First-principles data

When tetragonal BaSrTa2N2O4 (space group I-42m, tetragonal) is calculated with MACE-MPA-0 (machine-learned potential), the average volume per atom is 13.9 Å^3/atom.

We ran PBE on B3 ZnO and found that its average volume per atom is 12.3 Å^3/atom. Measurements on ZnO (P63mc) find a volume of 11.90 Å³/atom (298 K, diffraction).

When rhombohedral FePd (space group R-3m, rhombohedral) is calculated with PBEsol, the average volume per atom is 13.3 Å^3/atom.

When monoclinic In4NPAs2 (space group Cm, monoclinic) is calculated with PBE, the average volume per atom is 24.9 Å^3/atom.

When monoclinic Co2Pt3Ni (space group C2/m, monoclinic) is calculated with EAM (force field), the average volume per atom is 12.8 Å^3/atom.

We ran PET-OMAD-S (machine-learned potential) on monoclinic Hg3S2Se (space group Cm, monoclinic) and found that its average volume per atom is 26.4 Å^3/atom.

We ran PBE on tetragonal MgCd2ZnTe4 (space group I-4, tetragonal) and found that its average volume per atom is 34.4 Å^3/atom.

When monoclinic In3AlP3As (space group Cm, monoclinic) is calculated with SevenNet-l3i5 (machine-learned potential), the average volume per atom is 25.7 Å^3/atom.

We ran SevenNet-0 (machine-learned potential) on monoclinic HfTaRu2O8 (space group C2/m, monoclinic) and found that its average volume per atom is 11.7 Å^3/atom.

When trigonal AlIn2Ga3As6 (space group P31m, trigonal) is calculated with PBE+D3, the average volume per atom is 25.5 Å^3/atom.

When tetragonal Pb2AlTaO6 (space group P4/mmm, tetragonal) is calculated with SevenNet-l3i5 (machine-learned potential), the average volume per atom is 12.6 Å^3/atom.

When rhombohedral Y3TlZnAsP3 (space group R3m, rhombohedral) is calculated with PBE, the average volume per atom is 30.8 Å^3/atom.

We ran r2SCAN on cubic BaSrPb6 (space group Fm-3m, cubic) and found that its average volume per atom is 32.3 Å^3/atom.

We ran PBEsol on trigonal Cd2Ni5Zn5 (space group P-3m1, trigonal) and found that its average volume per atom is 13.9 Å^3/atom.

When pyrite-type PdSe2 is calculated with PBE, the average volume per atom is 20.5 Å^3/atom. In experiments on PdSe2 (Pbca), the volume is 21.20 Å³/atom (diffraction).

When tetragonal Zr3GeO8 (space group I-42m, tetragonal) is calculated with rigid-ion Morse (force field), the average volume per atom is 11.1 Å^3/atom. Experimentally, it has a volume of 10.91 Å³/atom (diffraction).